Calculations on Se (C2/m) (at 1.5 GPa) with PBE+D3(BJ) (remark: doubtful: the k-mesh, or the interpolation on it, may be too coarse) yield a density of states at the Fermi level of 0.091 states/eV per atom. Calculations on VTi2WO8 (#47) (-1.5% [100] uniaxial strain) with DFT (PBE) yield a distance from oxygen to the furthest atom in its first coordination sphere of 2.037 angstrom and an average lateral strain of 0.487 %. Calculations on rhombohedral Sb with DFT (PBEsol) yield an average volume per atom of 29.6 Å³ per atom. As measured, it has a volume of 30.21 Å³/atom (299 K, diffraction). Calculations on CsO3Cl (#62) (+3.6% equibiaxial strain in (001)) with r2SCAN meta-GGA yield an electron band mass of 1.95 m₀. With r2SCAN meta-GGA, we obtain for Ag4CuAl5 (P-6m2) (at 4.5 GPa) a DOS within ~0.2 eV of EF of 0.223 states/eV per atom. With r2SCAN meta-GGA, we obtain for In4PAs2Sb (P3m1) a lowest zone-center optical phonon frequency (negative if imaginary) of 31.36 cm-1. Calculations on VCeO3 (#221) with PET-OMat-S (machine-learned potential) yield an average volume per atom of 12.2 Å³ per atom. Experimentally, VCeO3 (Pm-3m) has a volume of 11.86 Å³/atom (diffraction). Calculations on CdAlInO4 (#160) with SevenNet-0 (machine-learned potential) yield an enthalpy of formation of -1.91 eV per atom. With DFT (PBEsol), we obtain for MoW (#74) (-2.4% [010] uniaxial strain) a DOS within ~0.2 eV of EF of 0.519 states/eV per atom, a strain energy of 10.69 meV atom⁻¹ and a uniaxial stress (tension positive) of -8.963 GPa. Calculations on GaScAlInN4 (Cm) with DFT (PBE) yield an average volume per atom of 10.7 Å³ per atom. Calculations on GaInP2 (#156) with DFT (PBE) yield an average volume per atom of 23.6 Å³ per atom. Calculations on SnGeSSe (#26) (-1% equibiaxial strain in (001)) with rev-vdW-DF2 yield a calculated Eg^dir of 0.786 eV. With DFT (PBEsol), we obtain for W3MoO12 (P4) (+1% biaxial strain in the (001) plane) an a-axis lattice constant of 5.293 angstrom, a lattice constant c of 7.863 angstrom, a ρ_calc of 6.329 g/cm^3, an average nearest-neighbor distance ⟨dNN⟩ of 1.829 angstrom, a minimum first-shell distance around Mo of 1.736 angstrom and a distance from molybdenum to the furthest atom in its first coordination sphere of 1.896 angstrom. Calculations on NiFeB (#69) (-1.5% equibiaxial strain in (100)) with DFT (PBEsol) yield an average volume per atom of 8.4 Å³ per atom. Calculations on Mo2WNbS8 (#8) (-2.4% [010] uniaxial strain) with DFT-LDA (remark: doubtful: the average over energy may be far from the value at the Fermi level itself, and can even change the other way) yield a DOS within ~0.4 eV of EF of 0.243 states/eV per atom. With DFT (PBE), we obtain for rock-salt TiC (Fm-3m) (remark: doubtful) a mean magnitude of the group velocity on the Fermi surface of 5.687 10⁵ m/s.